* Y2Zr2Ir4AlGa (space group C222): DFT (PBEsol) heat of formation -0.77 eV/atom
* cesium copper fluoride (Cs3CuF6) (space group P-1, #2), at 4 GPa: DFT (r2SCAN) mean atomic volume 18.7 Å³/atom
* normal spinel magnesium aluminum oxide, +2% uniaxial strain along [110]: DFT (LDA) ΔE vs. the undeformed cell 2.955 meV atom⁻¹, axial stress under uniaxial loading (tensile positive) 5.247 GPa
* NiAs-type scandium monotelluride, +2% uniaxial strain along [1-100], other dimensions held: DFT (r2SCAN) (remark: without LO-TO splitting) highest phonon wavenumber at q = 0 (without LO–TO splitting) 204 cm-1
* Cd2BeSeTe2 (space group Imm2, #44): revTPSS (remark: doubtful: it includes the strain energy of another functional's geometry) heat of formation -0.37 eV/atom
* InGaS2Se (space group Cm, #8), +1.5% biaxial strain in the (001) plane: hybrid DFT (HSE06) lattice parameter along the a axis 13.38 Å, cell parameter along the b axis 3.891 Å, lattice constant c 5.541 Å, calculated density 4.171 g/cm³, average nearest-neighbour interatomic distance 2.371 Å, shortest center-to-vertex distance in the S coordination polyhedron 2.327 Å
* Zn2Mg2SeTe3 (space group R3m), -2% uniaxial strain along [11-20]: DFT (PBEsol) calculated min. direct gap 1.398 eV
* sodium lanthanum tin oxide (NaLaSn2O6) (space group R3, #146): HSE12s (remark: doubtful; without LO-TO splitting) highest phonon wavenumber at q = 0 (without LO–TO splitting) 803 cm-1
* Be3Cd3SeTe5 (space group P3m1): vdW-DF2 heat of formation -0.32 eV/atom
* intermetallic Fe4Ga3 (space group I4/mmm, #139): DFT (PBEsol) heat of formation -0.10 eV/atom
* BaSr3O4 (space group Pm-3m), at 8 GPa: DFT (PBEsol) lowest zone-center optical phonon frequency (negative if imaginary) 55.97 cm-1
* strontium calcium telluride (SrCa5Te6) (space group C2/m, #12): DFT (r2SCAN) lowest zone-center optical phonon frequency (negative if imaginary) 72.42 cm-1, lattice thermal conductivity (κxx + κyy + κzz)/3 at room temperature 6.012 W/m-K, orientation-averaged phonon thermal conductivity at room temperature for isotopically pure material 6.150 W/m-K
* sodium palladium oxide (Na2PdO2) (space group Cmc21, #36): DFT (PBEsol) static dielectric constant κ 9.0
* Zn2OSe (space group I-42d, #122): hybrid DFT (HSE06) calculated VBM–CBM gap 1.76 eV
* intermetallic LaInAlSn (space group Pmmm, #47): PET-OMAD-S (machine-learned potential) shear modulus (VRH average) 27.71 GPa, Young's modulus E in the Hill approximation 72.71 GPa, Poisson's ratio (Voigt–Reuss–Hill average) 0.312, aggregate compressional wave velocity VP 3.865 km s⁻¹, aggregate shear-wave velocity VS 2.020 km s⁻¹, Debye temperature from elastic constants 231.9 K
* AlTaO4 (space group P2/c): PET-OMAD-S (machine-learned potential) shear modulus (VRH average) 100.9 GPa, Young's modulus E in the Hill approximation 261.8 GPa, Poisson's ratio (Voigt–Reuss–Hill average) 0.298, aggregate compressional wave velocity VP 6.842 km s⁻¹, aggregate shear-wave velocity VS 3.672 km s⁻¹, Debye temperature from elastic constants 565.5 K
* intermetallic MnAu2Ga (space group Fm-3m, #225): HISS D(E) averaged from about 0.2 eV below to about 0.2 eV above EF 0.245 states/eV per atom, electron spin polarization in an energy window around EF -15.90 %, largest single-site spin moment (m_max) 4.574 Bohr magnetons
* barium ruthenium nickel arsenide (BaRuNiAs2) (space group I-4m2, #119): AM05 heat of formation -0.64 eV/atom
* magnesium yttrium selenide (MgY4Se7) (space group Cm, #8), +1% uniaxial strain along [010]: DFT (PBEsol) mean atomic volume 24.4 Å³/atom
* intermetallic Ti2Zn (space group P-62m, #189), on the lattice of Ti2Al: HSEsol calculated VBM–CBM gap 0.00 eV
* GdTeSe2O (space group P4/nmm, #129), +1.2% shear strain between [100] and [001]: hybrid DFT (HSE06) D(E) averaged from about 0.2 eV below to about 0.2 eV above EF 0.113 states/eV per atom, electron spin polarization in an energy window around EF 0.22 %, largest single-site spin moment (m_max) 6.943 Bohr magnetons, ΔE vs. the undeformed cell 0.198 meV atom⁻¹, shear stress σs 0.227 GPa
* La2Ag2O5 (space group C2/m), -4.5% biaxial strain in the (100) plane: DFT (r2SCAN) maximum distance from La to its first-shell neighbors 2.735 Å, out-of-plane strain normal to (100) 4.339 %
* iron oxide (Fe2O5) (space group C2/m, #12), on the lattice of Ru2O5: PET-OMat-S (machine-learned potential) (remark: without LO-TO splitting) highest phonon wavenumber at q = 0 (without LO–TO splitting) 550 cm-1
* β-trisilicon tetranitride: PET-OMat-S (machine-learned potential) mean atomic volume 10.6 Å³/atom [experiment: volume = 10.40 Å³/atom (295 K, diffraction)]